Computed values

InGa4AlN6 (space group P3m1), O substituting for N (site 5 of 6), 1 in 24
functional: DFT-PBE
length of lattice vector a: 3.265 Å
unit cell dimension c: 16.07 Å
average nearest-neighbor distance at the 4-coordinate dopant site: 2.037 Å
lattice volume change on a per-atom basis: 0.800 %

TaNb2AsP2 (space group Cm)
functional: DFT-PBE
length of lattice vector a: 12.04 Å
unit-cell parameter b: 3.385 Å
unit cell dimension c: 10.13 Å

monoclinic HfO2 (space group P21/c)
functional: DFT-PBEsol
length of lattice vector a: 5.104 Å
unit-cell parameter b: 5.188 Å
unit cell dimension c: 5.265 Å
ρ: 10.17 g/cm3
mean nearest-neighbour (NN) spacing: 2.080 Å
conventional unit cell angle β: 99.63 °
experiment: a = 5.117, b = 5.175, c = 5.291 Å (on the paper's own axes), density 10.108 g/cm³ (monoclinic, baddeleyite type, 298 K, X-ray density)

sulphohalite (Na6S2O8FCl), Pb dopant on a Na site, 1 out of 12
functional: DFT-PBEsol
length of lattice vector a: 10.19 Å
average nearest-neighbor distance at the 5-coordinate dopant site: 2.644 Å
lattice volume change on a per-atom basis: 2.824 %

GaInAsBi (space group R3m)
functional: DFT-PBE
length of lattice vector a: 4.471 Å
unit cell dimension c: 21.83 Å
ρ: 6.175 g/cm3
mean nearest-neighbour (NN) spacing: 2.617 Å
separation of the closest pair of atoms: 2.496 Å

K2S (space group Fm-3m)
functional: DFT (LDA)
length of lattice vector a: 7.172 Å
ρ: 1.985 g/cm3
mean nearest-neighbour (NN) spacing: 3.106 Å
separation of the closest pair of atoms: 3.106 Å
experiment: a = 7.39 Å (fluorite, X-ray diffraction), density 1805 kg/m³ (287 K)

NaLiNb2O6 (space group R3), W dopant on a Nb site (3-fold site), 1 out of 8
functional: DFT-PBEsol
length of lattice vector a: 5.269 Å
unit cell dimension c: 14.77 Å
average nearest-neighbor distance at the 3-coordinate dopant site: 1.893 Å
lattice volume change on a per-atom basis: -0.432 %

In2GaAlSb4 (space group R3m)
functional: DFT-PBEsol
length of lattice vector a: 4.479 Å
unit cell dimension c: 43.87 Å

ordered GaSe0.5S0.5 (space group P-6m2), P dopant on a S site, P doping level: 12.5%
functional: r2SCAN+D3(BJ)
length of lattice vector a: 3.687 Å
unit cell dimension c: 15.52 Å
average nearest-neighbor distance at the 3-coordinate dopant site: 2.311 Å
lattice volume change on a per-atom basis: -0.530 %

Mg2CdZnO4 (space group P3m1), Cl substituting for O (next to 1 Mg and 3 Zn), 6.25% Cl
functional: DFT-PBEsol
length of lattice vector a: 3.355 Å
unit cell dimension c: 11.00 Å
average nearest-neighbor distance at the 4-coordinate dopant site: 2.381 Å
lattice volume change on a per-atom basis: 4.312 %

ScBi2AlO6 (space group R-3)
functional: DFT-PBEsol
length of lattice vector a: 5.620 Å
unit cell dimension c: 13.24 Å

ThO2 (space group I4/mmm), Cl dopant on an O site, biaxial ε_∥ = -2% on (001), doping level 1/16
functional: DFT-PBEsol
length of lattice vector a: 3.854 Å
unit cell dimension c: 5.764 Å
average nearest-neighbor distance at the 4-coordinate dopant site: 2.559 Å
lattice volume change on a per-atom basis: 2.385 %

PdNiSi2, slab model of the (010) surface, thickness ≈ 11 Å, indices referred to the ordered cell
functional: DFT-PBEsol
length of lattice vector a: 3.386 Å
unit-cell parameter b: 5.832 Å
mean nearest-neighbour (NN) spacing: 2.332 Å
thickness t measured between outermost atomic centres: 9.540 Å

CuPt-ordered InGaSb2 (space group R3m)
functional: DFT (LDA)
length of lattice vector a: 4.425 Å
unit cell dimension c: 21.76 Å

Hf2Ti3N5 (space group C2/m), O substituting for N (site 1 of 3), 1 in 15
functional: DFT-PBEsol
length of lattice vector a: 10.19 Å
unit-cell parameter b: 3.078 Å
unit cell dimension c: 7.536 Å
average nearest-neighbor distance at the 6-coordinate dopant site: 2.261 Å
lattice volume change on a per-atom basis: 0.262 %

2H-GaAs
functional: DFT-r2SCAN
length of lattice vector a: 3.994 Å
unit cell dimension c: 6.588 Å
ρ: 5.279 g/cm3
mean nearest-neighbour (NN) spacing: 2.451 Å
separation of the closest pair of atoms: 2.451 Å
experiment: a = 3.989, c = 6.564 Å (powder); GaAs (zincblende, F-43m): density 5.31 g/cm³ (300 K)

Al4Te2SeS (space group Pm)
functional: DFT-PBE
length of lattice vector a: 6.152 Å
unit-cell parameter b: 3.971 Å
unit cell dimension c: 9.543 Å

Fe7Co5Ni2 (space group Cmmm)
functional: DFT-PBE
length of lattice vector a: 4.018 Å
unit-cell parameter b: 28.13 Å
unit cell dimension c: 2.858 Å
ρ: 8.255 g/cm3
mean nearest-neighbour (NN) spacing: 2.456 Å
mean interatomic distance between nickel and its 14 nearest neighbouring atoms: 2.633 Å

YSc3InN5 (space group R3m), S dopant on a N site (site 5 of 5), 1 out of 20
functional: DFT-PBE
length of lattice vector a: 3.310 Å
unit cell dimension c: 40.23 Å
average nearest-neighbor distance at the 6-coordinate dopant site: 2.460 Å
lattice volume change on a per-atom basis: 2.341 %

CaH2O2 (space group P-3m1), N dopant on an O site, 1 out of 12
functional: r2SCAN+D3(BJ)
length of lattice vector a: 3.578 Å
unit cell dimension c: 4.787 Å
average distance from the dopant site to its nearest neighbor: 1.024 Å
lattice volume change on a per-atom basis: 1.205 %

ordered La2S1.5Te1.5 (space group Cm), Sb dopant on a Te site (site 3 of 3), 1 out of 9
functional: PBE+D3(BJ)
length of lattice vector a: 7.632 Å
unit-cell parameter b: 4.365 Å
unit cell dimension c: 19.41 Å
average nearest-neighbor distance at the 3-coordinate dopant site: 3.189 Å
lattice volume change on a per-atom basis: -0.920 %

Fe2CoNiB4 (space group Pm)
functional: DFT-PBEsol
length of lattice vector a: 3.940 Å
unit-cell parameter b: 2.986 Å
unit cell dimension c: 5.207 Å
conventional unit cell angle β: 90.85 °

ordered CdS0.5Te0.5 (space group P3m1), In dopant on a Cd site (next to 3 S and 1 Te), at a (0001) biaxial strain of +3% (ordered structure's axes), site fraction 1/18
functional: DFT-PBEsol
length of lattice vector a: 4.477 Å
unit cell dimension c: 6.971 Å
average nearest-neighbor distance at the 4-coordinate dopant site: 2.748 Å
lattice volume change on a per-atom basis: 0.191 %

hcp Au (space group P63/mmc)
functional: DFT-PBE
length of lattice vector a: 2.912 Å
unit cell dimension c: 4.897 Å
ρ: 18.19 g/cm3
mean nearest-neighbour (NN) spacing: 2.912 Å
separation of the closest pair of atoms: 2.912 Å
experiment: a = 2.9, c = 4.88 Å (diffraction); Au (native gold, Fm-3m): density 19.3 g/cm³